We ran HSE06+D3(BJ) on AsSe2 (R-3m, no. 166) and found that its computed bandgap is 0.00 eV.
We ran GGA-PBEsol on Sr2UCu2S5 (C2/m) (+1% uniaxial strain along [001]) and found that its computed bandgap is 0.00 eV.
When Ca2HfGeO6 (I4/m) is calculated with r2SCANh, the computed bandgap is 5.96 eV.
We ran GGA-PBEsol on Rh4PdSi2 (R-3m) and found that its computed bandgap is 0.00 eV.
When Rb2AgTlF6 (C2/m, no. 12) (-2% uniaxial strain along [100]) is calculated with HSE, the computed bandgap is 2.67 eV.
When beta-NaFeO2-type ZnGeN2 (+2.25% uniaxial strain along [100], other dimensions held) is calculated with mBJ, the computed bandgap is 2.85 eV. In the lab, unstrained ZnGeN2 (beta-NaFeO2-type orthorhombic, Pna21) shows a band gap of 3.4 eV (powder, UV-vis diffuse reflectance).
When ZnO (R3m, no. 160) is calculated with TASK, the computed bandgap is 2.03 eV. When ZnO (wurtzite, P63mc) is measured, the band gap is 3.37 eV.
We ran r2SCAN+D3(BJ) on FeNb2S6 (Cm, no. 8) (+1.6% uniaxial strain along [010]) and found that its computed bandgap is 1.24 eV.
When FeRu3 (Pmm2, no. 25) is calculated with HSE, the computed bandgap is 0.00 eV.
We ran WC on Sr2GeO2S2 (C2/m, no. 12) and found that its computed bandgap is 2.10 eV.
We ran optPBE-vdW on Pd2PtSn4 (C2/m, no. 12) and found that its computed bandgap is 0.00 eV.
When Y3SiN (Cmcm) (-0.5% biaxial strain in the (001) plane) is calculated with GGA-PBEsol, the computed bandgap is 0.00 eV.
When D022 VAl3 (I4/mmm, no. 139) (+2% biaxial strain in the (110) plane, other dimensions held) is calculated with PBEsol+DMFT, the computed bandgap is 0.00 eV.
When Eu2MgZnAl6 (C222) (+3% biaxial strain in the (100) plane, other dimensions held) is calculated with HISS, the computed bandgap is 0.00 eV.
We ran mTASK on ScB3N4 (P-43m, no. 215) and found that its computed bandgap is 4.11 eV.
We ran GW (G₀W₀@PBEsol) on SrTaNO2 (Ima2, no. 46) (-1.5% biaxial strain in the (001) plane) and found that its computed bandgap is 1.81 eV. When unstrained SrTaNO2 (I4/mcm) is measured, the optical gap is 2.1 eV (powder, diffuse reflectance onset).
When Ag12Al5In (P-62m, no. 189) is calculated with HISS, the computed bandgap is 0.00 eV.
When Cd2Hg2ZnSe5 (I-4m2) (+2% uniaxial strain along [001]) is calculated with B1WC, the computed bandgap is 0.62 eV.
We ran HSE on CaIn2SiO6 (Cc, no. 9) and found that its computed bandgap is 3.79 eV.
We ran AM05 on SnSiN2 (Ima2, no. 46) (at 20 GPa) and found that its computed bandgap is 0.00 eV.
We ran GGA-PBEsol on PbSnZnS3 (I4mm, no. 107) and found that its computed bandgap is 0.00 eV.
When NbO2 (Fm-3m) is calculated with mBEEF, the computed bandgap is 0.00 eV. Experiment gives NbO2 (I41/a) a band gap of 0.88 eV.
When Y2Mo2O7 (Fd-3m, no. 227) (+1.6% uniaxial strain along [001], other dimensions held) is calculated with HSE, the computed bandgap is 0.00 eV.
When Pb3O4 (Pbam, no. 55) (+1% biaxial strain in the (001) plane) is calculated with HSE, the computed bandgap is 2.08 eV. Measurements on unstrained Pb3O4 (red lead, P42/mbc) find a band gap of 2.14 eV.